formula  symmetry  method  compression modulus [GPa]  observed
3R-niobium disulfide  -  r2SCAN+rVV10  51  bulk modulus 57 GPa (3-layer polytype, powder X-ray diffraction in a diamond anvil cell to 14 GPa)
BS  R3m  r2SCAN+rVV10  61  BS (rhombohedral r-BS, R-3m): bulk modulus 42.2 GPa (powder, 300 K, synchrotron X-ray diffraction in diamond anvil cell)
UNiGe  Pnma  r²SCAN  94  -
tetragonal GaMoNb  I4mm  r²SCAN  192  -